Calculated properties

Formula & Space group & System & Functional & Remark & Result & experiment \\
\hline
zinc-blende AlP & F-43m & - & HSE06@PBE & - & theoretical lowest direct bandgap 4.165 eV & smallest direct gap 3.62 eV (experimental value from Madelung's handbook) \\
α-GeSe & No. 62 & two-dimensional crystal, 1 layer & LDA & - & VBM depth below vacuum 4.78 eV & GeSe (orthorhombic (GeS-type, Pnma)): ionisation energy 5.47 eV (photoemission) \\
Zn$_{8}$SeS$_{6}$O & No. 216 & - & PBEsol & - & Zn$_{4}$SeS$_{3}$–Zn$_{4}$S$_{3}$O mixing energy (P$\bar{4}$3m endmembers as reference) 22.39 meV atom⁻¹; direction-averaged hole mass m$_{h}$ (harmonic mean) 0.302 m0 & - \\
Ta$_{2}$NiSe$_{5}$ & No. 63 & two-dimensional crystal, 1 layer & PBE+D3(BJ) & - & formation energy per atom -0.61 eV/atom & - \\
GeSiN$_{2}$O(010) surface & No. 9 & 5.7 Å film & PBE+D3(BJ) & - & theoretical bandgap 2.08 eV & - \\
TaSnS$_{3}$Se & No. 6 & - & PBE+D3(BJ) & - & D(E) averaged from about 0.2 eV below to about 0.2 eV above E$_{F}$ 0.394 states/eV per atom & - \\
Pb4SnSe5 & I4/mmm & (110) surface, 12.1 Å film & PBEsol & - & E$_{vac}$ − E$_{CBM}$ 3.61 eV & - \\
AlBP2 & P3m1 & (11-20) surface, 13.9 Å film & HSE06@PBE & - & theoretical lowest direct bandgap 1.460 eV & - \\
Mo$_{3}$SnTe$_{8}$ & No. 6 & two-dimensional crystal, 2 layers & r2SCAN+rVV10 & doubtful & electron work function 4.76 eV & - \\
In$_{3}$AsSb$_{2}$(11$\bar{2}$0) surface & No. 164 & 6.2 Å film & PBEsol+D3(BJ) & doubtful & D(E) averaged from about 0.2 eV below to about 0.2 eV above E$_{F}$ 0.698 states/eV per atom & - \\
Ni$_{2}$SeTe & No. 99 & two-dimensional crystal, 2 layers & LDA & - & D(E) averaged from about 0.2 eV below to about 0.2 eV above E$_{F}$ 0.991 states/eV per atom & - \\
CdTe(110) surface & - & 9.3 Å film & LAK & - & E$_{vac}$ − E$_{CBM}$ 3.69 eV & CdTe (cubic, F-43m): electron affinity 4.28 eV \\